DFT results

Calculations on monoclinic GdNbO4 (+2% biaxial strain parallel to (001)) with HSE06 yield a max. atomic spin moment ms of 6.946 μ_B. With mBEEF, we obtain for LaNiO6Cl [#149] (remark: not the ground state) a max. atomic spin moment ms of 1.618 μ_B. With SOGGA, we obtain for CsGdO2 [#194] a max. atomic spin moment ms of 6.773 μ_B. With r²SCAN, we obtain for CaRuO4 [#141] a max. atomic spin moment ms of 1.072 μ_B and a median energy of optical transitions of 5.538 eV. With HSE06, we obtain for BaVS3 [Cmc21] a max. atomic spin moment ms of 1.171 μ_B. Calculations on RbCoBiCl6 [#149] (FM state) with HSE06 yield a max. atomic spin moment ms of 2.675 μ_B. With HSE06, we obtain for AgMnAuAsTe4 [#82] a max. atomic spin moment ms of 4.386 μ_B. Calculations on MoRuIrO6 [P-3m1] with PBEsol (remark: doubtful: differences from other cells or methods may come from unequal k-meshes, smearings or other settings) yield a max. atomic spin moment ms of 1.139 μ_B. With HSE06, we obtain for CdCoF5 [Immm] (+2.4% shear strain between [010] and [001]) a max. atomic spin moment ms of 3.338 μ_B, an energy relative to the unstrained structure of 0.199 meV/atom and a shear stress of 0.195 GPa. When MoF3 (distorted ReO3 type, R-3c) is measured, the ordered moment is 3 μB (for Mo). With AM05, we obtain for MoF3 [Pm-3m] a max. atomic spin moment ms of 2.474 μ_B. Calculations on CrSiO3 [#51] with SOGGA (remark: not the ground state) yield a max. atomic spin moment ms of 3.581 μ_B. Calculations on FeBr4 [#121] with HSE06+D3(BJ) yield a max. atomic spin moment ms of 3.790 μ_B. Calculations on Na3Mn2BiO6 [#5] (+2.25% biaxial strain parallel to (001)) with r²SCAN yield a max. atomic spin moment ms of 3.683 μ_B and an average of the two in-plane principal stresses (tension taken as positive) of 5.301 GPa. Calculations on NaMnAsO4 [I-4] (spins up-up-down) with DD-RSH-CAM yield a max. atomic spin moment ms of 4.630 μ_B. With r²SCAN, we obtain for VGaF3 [#221] a max. atomic spin moment ms of 2.377 μ_B. With PBEsol, we obtain for BaReF6 [#148] a max. atomic spin moment ms of 2.347 μ_B. With PBEsol, we obtain for RhCoPtAl [#47] (magnetic ordering: 120° spiral) a max. atomic spin moment ms of 1.231 μ_B, a relative energy vs. the run started with all spins parallel of -14.26 meV per Co atom and a N(E) within ~0.4 eV of EF of 1.213 states/eV per atom. Calculations on TiNb3S4Se4 [#156] (pressure: 6 GPa) with HISS yield a max. atomic spin moment ms of 0.618 μ_B. With rev-vdW-DF2, we obtain for MnPtSeS3 [#8] a max. atomic spin moment ms of 2.752 μ_B. Experiment gives FeCl3 (R-3) an ordered moment of 4.3 μB (for Fe, 4.2 K, neutron diffraction). Calculations on molysite (FeCl3) with TASK (remark: not the ground state) yield a max. atomic spin moment ms of 4.131 μ_B. With r2SCAN+D3(BJ), we obtain for C30H16N9 [#2] a max. atomic spin moment ms of 0.088 μ_B. Calculations on Ru2FeAl [#225] (UUDD spin arrangement) with PBEsol yield a max. atomic spin moment ms of 2.598 μ_B and a N(E) within ~0.4 eV of EF of 0.866 states/eV per atom. Calculations on Ti2Si2O7 [C2/m] (+2.25% uniaxial strain along [010], other dimensions held) with r²SCAN (remark: doubtful: it relaxed to a cell whose proportions differ from the given one's by over 8%) yield a max. atomic spin moment ms of 0.909 μ_B, an energy relative to the unstrained structure of 3.377 meV/atom and a σ_uniaxial (tensile > 0) of 4.883 GPa. Calculations on Ni4SnSiO8 [F-43m] (spins up-up-down-down) with PBEsol+SOC yield a max. atomic spin moment ms of 1.521 μ_B, a magnitude of the largest atomic orbital magnetic moment of 0.137 μ_B and an energy relative to the FM-initialized state of 12.47 meV per Ni atom.